| crystal | space group | case | method | remark | result | experimental value |
|---|---|---|---|---|---|---|
| In3GaBi4 | I-42m | on the lattice of In3GaSb4 | DFT (r2SCAN) | - | mean nearest-neighbor separation 2.735 Å; ⟨d⟩ from the Bi site to its 4 NNs 2.795 Å | - |
| chalcopyrite CuAlSe2 | I-42d | +1% biaxial strain in the (100) plane | DFT (r2SCAN) | - | c 11.16 Å; mass density 4.735 g/cm^3; mean nearest-neighbor separation 2.414 Å; d_min(Cu–first shell) 2.427 Å; longest Cu bond length in the first coordination shell 2.428 Å; (100) out-of-plane strain -1.192 % | unstrained CuAlSe2 (I-42d): a = 5.6, c = 10.9 Å (experimental value quoted from Hahn et al.); unstrained CuAlSe2 (chalcopyrite, I-42d): density 4.7 g/cm³ |
| TiFe2Co2Au | Imm2 | +2% biaxial strain in the (001) plane | rev-vdW-DF2 | doubtful | average DOS within approximately ±0.2 eV of the Fermi level 0.806 states/eV per atom; spin polarization near the Fermi level -46.47 %; largest local magnetic moment (spin contribution) 2.333 μB | - |
| rhombohedral Cd₂Zn₃S₂Te₃ | R3m | - | DD-RSH-CAM | - | calculated smallest direct gap 1.207 eV | - |
| hexagonal V₄AlC₂P | P6̄m2 | - | DFT (r2SCAN) | - | volume per atom 11 Å^3/atom | - |
| rhombohedral LiFe₂IO₆ | R3 | - | DFT (r2SCAN) | - | ΔE_f -1.2 eV per atom | - |
| monoclinic NaAuO₂ | C2/m | - | WC | - | calculated band gap 1.2 eV | - |
| Bi2S2Se | Immm | - | TASK | - | calculated band gap 1.5 eV | - |
| rhombohedral MnRhF₆ | R3̄ | - | PBEsol+DMFT | not the ground state | calculated band gap 1.9 eV | - |
| In5Al3P5As3 | P3m1 | - | hybrid DFT (HSE06) | - | calculated band gap 1.5 eV | - |
| NbFeNiSi2 | I-4m2 | on the lattice of ZrFeNiSi2 | r2SCAN+rVV10 | - | average DOS within approximately ±0.2 eV of the Fermi level 0.563 states/eV per atom | - |
| monoclinic Ga₄Ge₄TeS₃ | Pm | - | hybrid DFT (HSE06) | - | calculated band gap 0.7 eV | - |
| tetragonal Ti₂Pt₂Ni₂InAl | P4̄m2 | ε = +1% along [001], all other strain components zero | r2SCAN+rVV10 | - | average DOS within approximately ±0.2 eV of the Fermi level 0.767 states/eV per atom | - |
| FeTaF6 | Fm-3m | +2% uniaxial strain along [001] | DFT (r2SCAN) | doubtful: the run may have ended in a false, metastable or unconverged electronic or spin state | lowest zone-centre optic mode frequency (negative when imaginary) -523.8 cm⁻¹ | - |
| tetragonal Cs₂MnF₅ | P4/mmm | - | PBEsol+U | - | magnetic moment per atom 0.0 μB per atom | - |
| cubic TaMn | Pm3̄m | - | DFT-LDA | - | volume per atom 13 Å^3/atom | - |
| hexagonal BaPdO₃ | P6₃22 | - | DFT-LDA | - | hole effective mass m_h* harmonically averaged over directions 1.979 mₑ | - |
| HfZr3O8 | P1 | - | DFT (PBEsol) | - | volume per atom 12 Å^3/atom | - |
| monoclinic Na₂TlInI₄ | P2/m | - | MACE-MPA-0 (machine-learned potential) | - | volume per atom 40 Å^3/atom | - |
| rhombohedral InGa₆P₇ | R3m | biaxially strained by +1% in the (0001) plane | DFT (PBEsol) | - | lowest zone-centre optic mode frequency (negative when imaginary) 40.12 cm⁻¹ | - |
| tetragonal MgNi₂Al | P4/mmm | +0.75% [110] uniaxial strain | HSE12s | - | average DOS within approximately ±0.2 eV of the Fermi level 0.393 states/eV per atom; average v_F 6.652 10⁵ m/s; strain energy E_s 0.392 meV per atom; uniaxial tensile stress (negative in compression) 1.348 GPa | - |
| hexagonal Nb₄SiC₂P | P6̄m2 | - | HISS+SOC | - | calculated band gap 0.0 eV | - |
| cubic Ni₄GaGe₃ | Im3̄m | - | hybrid DFT (HSE06) | - | average DOS within approximately ±0.2 eV of the Fermi level 0.240 states/eV per atom; Hill shear modulus 19.76 GPa; Young's modulus (Voigt–Reuss–Hill average) 56.88 GPa; stiffness matrix element C11 180.2 GPa; stiffness matrix element C12 144.9 GPa; stiffness matrix element C44 21.29 GPa | - |
| KGaSnS4 | I-4 | - | DFT (r2SCAN) | without LO-TO splitting | maximum zone-center phonon frequency (no LO-TO splitting) 369 cm⁻¹ | - |